Relaxed structures from a DFT study of W on In's site in InAs (F-43m)

They can include metastable forms, forms that only their symmetry keeps from distorting, and reference structures, such as a clean host or a free molecule. Many lattices were held, and may come from another functional.

A supercell with the defect (32 As, 31 In and 1 W atoms, charge +1, net moment 2 μB), relaxed in r2SCAN:
64
Lattice="0 12.2627 0 -12.2627 0 0 0 0 12.2627" pbc="T T T"
In -6.131 0 0
W 0 0 0
In -3.053 3.053 0.023
In -6.131 6.131 0
In 0 6.132 0.001
In -9.209 9.21 0.024
As -10.836 1.427 1.427
As -1.427 10.836 1.427
As -4.605 1.532 1.532
As -7.679 4.584 1.529
As -1.531 4.605 1.532
As -10.731 7.658 1.532
As -4.584 7.679 1.529
As -7.657 10.731 1.532
In -3.053 0.024 3.053
In -6.133 3.069 3.069
In -0.023 3.053 3.053
In -9.194 6.129 3.069
In -3.068 6.134 3.069
In -12.239 9.21 3.053
In -6.129 9.194 3.069
In -9.209 12.24 3.053
As -7.678 1.529 4.584
As -1.531 1.532 4.605
As -10.733 4.584 4.584
As -4.599 4.6 4.6
As -7.663 7.663 4.6
As -1.529 7.679 4.584
As -10.731 10.731 4.605
As -4.584 10.734 4.584
In -6.131 0 6.132
In 0.001 0 6.132
In -9.194 3.069 6.129
In -3.068 3.068 6.133
In -6.131 6.132 6.132
In 0 6.131 6.132
In -9.194 9.194 6.133
In -3.068 9.195 6.129
As -10.731 1.532 7.658
As -4.583 1.529 7.679
As -7.663 4.6 7.664
As -1.529 4.584 7.679
As -10.733 7.679 7.679
As -4.599 7.664 7.664
As -7.679 10.734 7.679
As -1.531 10.731 7.658
In -9.209 0.023 9.21
In -12.24 3.053 9.21
In -6.129 3.068 9.195
In -9.194 6.134 9.194
In -3.069 6.129 9.195
In -6.134 9.194 9.194
In -0.023 9.21 9.21
In -3.053 12.24 9.21
As -7.657 1.532 10.731
As -10.731 4.606 10.731
As -4.584 4.583 10.734
As -7.679 7.679 10.734
As -1.532 7.658 10.731
As -4.605 10.731 10.731
As -1.426 1.427 10.836
As -10.836 10.836 10.836
In -9.21 3.053 12.24
In -3.053 9.21 12.24

A supercell with the defect (108 As, 107 In and 1 W atoms, charge +1, net moment 2 μB), relaxed in r2SCAN:
216
Lattice="0 18.3941 0 -18.3941 0 0 0 0 18.3941" pbc="T T T"
In -12.251 0.001 -0.001
In -6.144 0 0
In -9.197 3.067 -0.001
In -3.052 3.051 0.026
In -12.275 6.12 -0.001
In -6.119 6.119 0.001
In 0.001 6.143 -0.001
In -15.327 9.197 -0.001
In -9.196 9.198 0
In -3.066 9.197 0
In -12.275 12.275 0.001
In -6.118 12.276 -0.001
In -0.001 12.251 0.001
In -15.343 15.342 0.026
In -9.197 15.328 0
As -16.969 1.425 1.428
As -1.419 16.975 1.419
As -10.727 1.533 1.533
As -4.608 1.529 1.531
As -13.819 4.575 1.531
As -7.663 4.597 1.531
As -1.53 4.607 1.53
As -16.86 7.667 1.533
As -10.737 7.657 1.528
As -4.598 7.663 1.532
As -13.797 10.731 1.531
As -7.657 10.737 1.528
As -1.534 10.726 1.535
As -16.864 13.786 1.532
As -10.731 13.796 1.532
As -4.575 13.82 1.531
As -13.787 16.864 1.53
As -7.668 16.86 1.534
In -18.371 15.344 3.05
In -9.197 0 3.066
In -3.05 0.024 3.05
In -12.264 3.061 3.061
In -6.136 3.07 3.071
In -0.026 3.051 3.052
In -15.333 6.13 3.061
In -9.199 6.132 3.064
In -3.071 6.136 3.071
In -12.262 9.195 3.064
In -6.132 9.199 3.064
In 0 9.197 3.066
In -15.323 12.258 3.071
In -9.195 12.262 3.064
In -3.063 12.264 3.063
In -12.258 15.323 3.071
In -6.13 15.332 3.062
In -15.343 18.369 3.052
As -13.819 1.53 4.576
As -7.664 1.531 4.598
As -1.532 1.531 4.608
As -16.864 4.575 4.576
As -10.734 4.595 4.595
As -4.6 4.6 4.6
As -13.799 7.66 4.595
As -7.666 7.664 4.597
As -1.531 7.663 4.598
As -16.863 10.73 4.598
As -10.73 10.729 4.597
As -4.596 10.732 4.596
As -13.795 13.794 4.6
As -7.661 13.798 4.596
As -1.531 13.819 4.575
As -16.865 16.863 4.607
As -10.731 16.862 4.598
As -4.575 16.863 4.575
In -12.275 -0.001 6.119
In -6.118 0.001 6.118
In 0 0 6.144
In -15.332 3.062 6.13
In -9.198 3.064 6.131
In -3.073 3.072 6.137
In -12.264 6.13 6.13
In -6.134 6.134 6.134
In -0.001 6.119 6.119
In -15.33 9.196 6.131
In -9.197 9.197 6.132
In -3.064 9.199 6.132
In -12.26 12.261 6.134
In -6.13 12.264 6.13
In 0.001 12.276 6.118
In -15.324 15.323 6.136
In -9.195 15.33 6.132
In -3.062 15.332 6.13
As -16.861 1.533 7.667
As -10.737 1.529 7.657
As -4.598 1.531 7.664
As -13.799 4.595 7.661
As -7.665 4.596 7.665
As -1.532 4.598 7.664
As -16.865 7.656 7.657
As -10.731 7.663 7.663
As -4.597 7.664 7.665
As -13.798 10.729 7.665
As -7.664 10.73 7.664
As -1.528 10.737 7.657
As -16.863 13.796 7.664
As -10.73 13.797 7.665
As -4.596 13.798 7.662
As -13.797 16.863 7.663
As -7.657 16.866 7.657
As -1.534 16.86 7.668
In -15.327 0.001 9.197
In -9.196 0 9.196
In -3.066 0 9.197
In -12.262 3.065 9.196
In -6.131 3.065 9.198
In 0.001 3.067 9.197
In -15.329 6.131 9.196
In -9.197 6.132 9.197
In -3.064 6.132 9.199
In -12.262 9.197 9.197
In -6.132 9.197 9.197
In 0.001 9.197 9.197
In -15.33 12.263 9.198
In -9.197 12.262 9.197
In -3.064 12.262 9.195
In -12.263 15.33 9.199
In -6.132 15.33 9.195
In 0 15.328 9.198
As -13.796 1.532 10.731
As -7.657 1.529 10.738
As -1.533 1.534 10.727
As -16.862 4.598 10.731
As -10.729 4.597 10.729
As -4.595 4.595 10.734
As -13.797 7.665 10.729
As -7.663 7.663 10.731
As -1.528 7.657 10.737
As -16.865 10.737 10.737
As -10.731 10.731 10.731
As -4.597 10.729 10.73
As -13.799 13.799 10.734
As -7.665 13.797 10.73
As -1.532 13.796 10.731
As -16.861 16.861 10.727
As -10.737 16.866 10.737
As -4.598 16.862 10.731
In -12.275 0.001 12.275
In -6.119 -0.001 12.275
In 0.001 0.001 12.251
In -15.323 3.071 12.259
In -9.196 3.065 12.262
In -3.061 3.062 12.264
In -12.26 6.134 12.26
In -6.13 6.13 12.264
In 0.001 6.119 12.275
In -15.329 9.199 12.262
In -9.197 9.198 12.262
In -3.064 9.195 12.263
In -12.264 12.264 12.264
In -6.133 12.26 12.26
In -0.001 12.275 12.275
In -15.333 15.333 12.264
In -9.199 15.33 12.262
In -3.071 15.323 12.258
As -16.863 1.531 13.788
As -10.731 1.532 13.796
As -4.576 1.53 13.819
As -13.794 4.6 13.794
As -7.661 4.595 13.799
As -1.531 4.575 13.819
As -16.862 7.663 13.796
As -10.729 7.665 13.797
As -4.595 7.66 13.799
As -13.799 10.733 13.799
As -7.665 10.729 13.798
As -1.531 10.731 13.797
As -16.864 13.818 13.819
As -10.734 13.799 13.799
As -4.6 13.794 13.795
As -13.819 16.863 13.819
As -7.664 16.863 13.796
As -1.53 16.864 13.787
In -15.343 0.023 15.343
In -9.197 0.001 15.327
In -18.371 3.051 15.344
In -12.258 3.072 15.322
In -6.13 3.062 15.332
In -15.322 6.136 15.322
In -9.195 6.132 15.329
In -3.061 6.13 15.333
In -12.262 9.199 15.329
In -6.131 9.196 15.33
In 0.001 9.197 15.327
In -15.332 12.264 15.332
In -9.198 12.263 15.33
In -3.071 12.258 15.323
In -12.265 15.333 15.332
In -6.136 15.323 15.323
In -0.025 15.342 15.343
In -3.052 18.368 15.343
As -13.787 1.531 16.863
As -7.668 1.533 16.86
As -16.863 4.607 16.863
As -10.731 4.598 16.862
As -4.576 4.575 16.864
As -13.796 7.663 16.862
As -7.657 7.657 16.865
As -1.533 7.667 16.861
As -16.861 10.727 16.861
As -10.737 10.737 16.865
As -4.598 10.73 16.863
As -13.819 13.818 16.864
As -7.664 13.796 16.863
As -1.531 13.787 16.864
As -10.727 16.861 16.86
As -4.608 16.863 16.864
As -1.428 1.425 16.969
As -16.969 16.966 16.969
W -18.389 0.005 18.389
In -15.343 3.051 18.371
In -3.05 15.345 18.37

A supercell with the defect (32 As, 31 In and 1 W atoms, charge +1, net moment 2 μB), relaxed in HSE06 with r2SCAN's correction to the forces for the k-mesh:
64
Lattice="0 12.2189 0 -12.2189 0 0 0 0 12.2189" pbc="T T T"
W 0 0 0
In -3.045 3.043 0.027
In -6.109 6.11 0
In -0.001 6.108 0.001
In -9.176 9.173 0.027
In -6.11 12.218 0.001
As -10.79 1.429 1.427
As -1.427 10.791 1.427
As -4.588 1.526 1.526
As -7.65 4.569 1.522
As -1.526 4.589 1.526
As -10.692 7.63 1.526
As -4.567 7.652 1.523
As -7.63 10.693 1.526
In -3.044 0.024 3.044
In -0.026 3.043 3.046
In -12.195 9.174 3.044
In -9.176 12.193 3.046
In -6.112 3.057 3.057
In -9.162 6.106 3.058
In -3.058 6.111 3.058
In -6.109 9.161 3.058
As -7.65 1.525 4.567
As -1.526 1.526 4.589
As -10.694 4.568 4.567
As -4.582 4.583 4.583
As -7.635 7.636 4.583
As -1.523 7.652 4.567
As -10.693 10.693 4.589
As -4.567 10.696 4.567
In -6.109 0 6.109
In -0.001 -0.001 6.111
In -9.162 3.057 6.108
In -3.057 3.057 6.113
In -6.11 6.109 6.111
In 0 6.109 6.11
In -9.162 9.161 6.112
In -3.058 9.161 6.107
As -10.691 1.527 7.629
As -7.635 4.584 7.636
As -1.522 4.569 7.65
As -4.582 7.637 7.636
As -7.65 10.697 7.649
As -1.526 10.693 7.63
As -4.567 1.525 7.651
As -10.694 7.652 7.651
In -9.175 0.025 9.175
In -12.194 3.044 9.174
In -6.108 3.056 9.163
In -9.163 6.111 9.162
In -3.058 6.106 9.162
In -6.114 9.162 9.161
In -0.027 9.173 9.176
In -3.045 12.192 9.176
As -7.629 1.527 10.692
As -10.692 4.59 10.692
As -4.567 4.568 10.695
As -1.526 7.63 10.693
As -7.651 7.652 10.694
As -4.589 10.692 10.692
As -1.427 1.429 10.79
As -10.79 10.792 10.79
In -9.175 3.044 12.194
In -3.045 9.174 12.195

A supercell with the defect (32 As, 31 In and 1 W atoms, charge +1, net moment 2 μB), relaxed in PBEsol with r2SCAN's correction to the forces for the k-mesh:
64
Lattice="0 12.2452 0 -12.2452 0 0 0 0 12.2452" pbc="T T T"
In -6.122 -0.001 0
In -3.043 3.044 0.019
In -6.123 6.122 0.001
In -0.001 6.122 0
In -9.201 9.201 0.019
W -0.004 12.242 0.003
As -10.832 1.413 1.41
As -1.414 10.831 1.414
As -4.596 1.53 1.527
As -7.668 4.577 1.527
As -1.528 4.598 1.528
As -10.715 7.648 1.526
As -4.577 7.668 1.528
As -7.647 10.718 1.527
In -3.049 0.022 3.049
In -0.018 3.044 3.045
In -12.223 9.197 3.048
In -9.2 12.227 3.044
In -6.124 3.062 3.064
In -9.184 6.121 3.064
In -3.065 6.121 3.065
In -6.125 9.18 3.065
As -7.667 1.528 4.577
As -1.527 1.53 4.597
As -10.718 4.578 4.577
As -4.593 4.592 4.593
As -7.654 7.652 4.593
As -1.527 7.669 4.577
As -10.715 10.719 4.597
As -4.577 10.718 4.577
In -6.123 0 6.123
In 0 0 6.124
In -9.181 3.065 6.122
In -3.064 3.062 6.124
In -6.123 6.122 6.123
In 0 6.123 6.123
In -9.184 9.182 6.124
In -3.065 9.181 6.124
As -10.715 1.531 7.646
As -1.528 10.717 7.647
As -4.576 1.527 7.668
As -7.651 4.594 7.652
As -1.527 4.578 7.668
As -10.718 7.669 7.668
As -4.593 7.652 7.653
As -7.668 10.719 7.668
In -9.2 0.021 9.199
In -12.225 3.046 9.199
In -6.122 3.062 9.183
In -9.182 6.123 9.182
In -3.065 6.12 9.184
In -6.125 9.181 9.183
In -0.019 9.201 9.201
In -3.044 12.226 9.201
As -7.646 1.529 10.716
As -10.716 4.599 10.716
As -4.577 4.576 10.719
As -1.527 7.648 10.715
As -7.668 7.669 10.718
As -4.597 10.717 10.714
As -1.409 1.414 10.831
As -10.832 10.836 10.832
In -9.2 3.046 12.225
In -3.049 9.196 12.223
